Formula & Symmetry & Theory & Remark & Result & measured \\
\hline
triclinic Sr₂AgZnF₈ (strontium silver zinc fluoride) & P-1, triclinic & r²SCAN & - & slope of Eg versus pressure 5.4 meV/GPa; calculated band gap volume deformation potential -0.26 eV; calculated logarithmic volume derivative of the minimum direct bandgap 2.22 eV; volume dependence of the magnetic moment, ∂ln m/∂ln V 0.08; bulk modulus under hydrostatic loading 48.5 GPa & - \\
monoclinic Mg₄Zn₃Sb₂O₁₂ & C2/c, monoclinic & r²SCAN & - & slope of Eg versus pressure 25.1 meV/GPa; calculated band gap volume deformation potential -3.64 eV; calculated logarithmic volume derivative of the minimum direct bandgap -3.60 eV; bulk modulus under hydrostatic loading 145 GPa & - \\
Rb2CuRhCl6 & Fm-3m & r²SCAN & - & slope of Eg versus pressure 0.7 meV/GPa; calculated band gap volume deformation potential -0.03 eV; calculated logarithmic volume derivative of the minimum direct bandgap -0.29 eV; bulk modulus under hydrostatic loading 44.2 GPa & - \\
hexagonal LaMg₂ZnP₃ (lanthanum magnesium zinc phosphide) & P6₃/mmc, hexagonal & r²SCAN & - & slope of Eg versus pressure -37.3 meV/GPa; calculated band gap volume deformation potential 2.53 eV; bulk modulus under hydrostatic loading 67.9 GPa & - \\
formic acid (CH₂O₂) & - & r²SCAN+rVV10 & - & slope of Eg versus pressure -21.7 meV/GPa; calculated band gap volume deformation potential 0.29 eV; calculated logarithmic volume derivative of the minimum direct bandgap -0.29 eV; bulk modulus under hydrostatic loading 13.3 GPa & - \\
La2Pd2O5 & P42/m & r²SCAN & - & slope of Eg versus pressure 10.3 meV/GPa; calculated band gap volume deformation potential -1.47 eV; calculated logarithmic volume derivative of the minimum direct bandgap -1.81 eV; bulk modulus under hydrostatic loading 143 GPa & - \\
double perovskite Cs₂KBiF₆ & - & r²SCAN & - & slope of Eg versus pressure 1.6 meV/GPa; calculated band gap volume deformation potential -0.05 eV; calculated logarithmic volume derivative of the minimum direct bandgap -1.01 eV; bulk modulus under hydrostatic loading 32.6 GPa & - \\
orthorhombic Ca₂InAlO₅ (calcium indium aluminum oxide) & Cmc2₁, orthorhombic & r²SCAN & - & slope of Eg versus pressure 69.2 meV/GPa; calculated band gap volume deformation potential -5.91 eV; calculated logarithmic volume derivative of the minimum direct bandgap -6.55 eV; bulk modulus under hydrostatic loading 85.5 GPa & - \\
orthorhombic CsCe₂Br₇ (cesium cerium bromide) & Pnma, orthorhombic & r²SCAN+U & - & slope of Eg versus pressure -33.1 meV/GPa; calculated band gap volume deformation potential 0.35 eV; calculated logarithmic volume derivative of the minimum direct bandgap 0.35 eV; volume dependence of the magnetic moment, ∂ln m/∂ln V 0.01; bulk modulus under hydrostatic loading 10.6 GPa & - \\
monoclinic Sr₆AlMo₃O₁₄ (strontium aluminum molybdenum oxide) & C2, monoclinic & r²SCAN+U & - & slope of Eg versus pressure -9.7 meV/GPa; calculated band gap volume deformation potential 1.43 eV; volume dependence of the magnetic moment, ∂ln m/∂ln V 0.34; bulk modulus under hydrostatic loading 147 GPa & - \\
CaLa2F8 & C2/m & r²SCAN & - & slope of Eg versus pressure 42.2 meV/GPa; calculated band gap volume deformation potential -3.39 eV; calculated logarithmic volume derivative of the minimum direct bandgap -2.83 eV; bulk modulus under hydrostatic loading 80.3 GPa & - \\
monoclinic Mg₂Si₅N₈ & Cc, monoclinic & r²SCAN & - & slope of Eg versus pressure 35.2 meV/GPa; calculated band gap volume deformation potential -5.80 eV; calculated logarithmic volume derivative of the minimum direct bandgap -6.18 eV; bulk modulus under hydrostatic loading 165 GPa & - \\
monoclinic BaAg₂GeSe₂S₂ & C2, monoclinic & r²SCAN+rVV10 & - & slope of Eg versus pressure -38.7 meV/GPa; calculated band gap volume deformation potential 1.58 eV; calculated logarithmic volume derivative of the minimum direct bandgap 1.85 eV; bulk modulus under hydrostatic loading 40.8 GPa & - \\
monoclinic ZnCoP₂O₇ & P2₁/c, monoclinic & r²SCAN+U & - & slope of Eg versus pressure -4.4 meV/GPa; calculated band gap volume deformation potential 0.56 eV; calculated logarithmic volume derivative of the minimum direct bandgap 0.49 eV; volume dependence of the magnetic moment, ∂ln m/∂ln V -0.01; bulk modulus under hydrostatic loading 128 GPa & - \\
cubic BaSrMnWO₆ & F-43m, cubic & r²SCAN+U & - & slope of Eg versus pressure -53.0 meV/GPa; calculated band gap volume deformation potential 7.35 eV; calculated logarithmic volume derivative of the minimum direct bandgap 7.35 eV; volume dependence of the magnetic moment, ∂ln m/∂ln V 0.11; bulk modulus under hydrostatic loading 139 GPa & - \\
cubic LaPtSb (lanthanum platinum antimonide) & F-43m, cubic & r²SCAN+rVV10 & - & slope of Eg versus pressure 65.5 meV/GPa; calculated band gap volume deformation potential -6.29 eV; calculated logarithmic volume derivative of the minimum direct bandgap -6.29 eV; bulk modulus under hydrostatic loading 95.9 GPa & - \\
AgFeCr4Se8 & F-43m & r²SCAN & - & slope of Eg versus pressure -30.5 meV/GPa; calculated band gap volume deformation potential 2.26 eV; calculated logarithmic volume derivative of the minimum direct bandgap 0.43 eV; volume dependence of the magnetic moment, ∂ln m/∂ln V 0.52; bulk modulus under hydrostatic loading 74.2 GPa & - \\
orthorhombic BaTi₄O₉ (BT4) & Pmmn, orthorhombic & r²SCAN & - & slope of Eg versus pressure 12.5 meV/GPa; calculated band gap volume deformation potential -1.90 eV; calculated logarithmic volume derivative of the minimum direct bandgap -2.60 eV; bulk modulus under hydrostatic loading 152 GPa & - \\
MnTaNbO6 & P21212 & r²SCAN+U & - & slope of Eg versus pressure -39.3 meV/GPa; calculated band gap volume deformation potential 5.84 eV; calculated logarithmic volume derivative of the minimum direct bandgap 6.02 eV; volume dependence of the magnetic moment, ∂ln m/∂ln V 0.12; bulk modulus under hydrostatic loading 149 GPa & - \\
BiMgO3 & P21/c & r²SCAN & - & slope of Eg versus pressure 15.6 meV/GPa; calculated band gap volume deformation potential -2.17 eV; bulk modulus under hydrostatic loading 139 GPa & - \\
SmVO4 & I41/amd & r²SCAN & 4f levels left out & slope of Eg versus pressure 8.2 meV/GPa; calculated band gap volume deformation potential -1.07 eV; calculated logarithmic volume derivative of the minimum direct bandgap -1.07 eV; bulk modulus under hydrostatic loading 132 GPa & bulk modulus = 129 GPa (powder, high-pressure X-ray diffraction in methanol-ethanol-water) \\
orthorhombic SnS (stannous sulfide) & P2₁2₁2₁, orthorhombic & r²SCAN+rVV10 & - & slope of Eg versus pressure -77.2 meV/GPa; calculated band gap volume deformation potential 1.76 eV; calculated logarithmic volume derivative of the minimum direct bandgap 1.80 eV; bulk modulus under hydrostatic loading 22.8 GPa & SnS (gamma): bulk modulus = 86 GPa \\
cubic NbOsSb (niobium osmium antimonide) & F-43m, cubic & r²SCAN & - & slope of Eg versus pressure -5.4 meV/GPa; calculated band gap volume deformation potential 1.05 eV; bulk modulus under hydrostatic loading 196 GPa & - \\
orthorhombic Ba(BF₄)F & Pmn2₁, orthorhombic & r²SCAN & - & slope of Eg versus pressure 144 meV/GPa; calculated band gap volume deformation potential -6.92 eV; calculated logarithmic volume derivative of the minimum direct bandgap -7.32 eV; bulk modulus under hydrostatic loading 48.2 GPa & - \\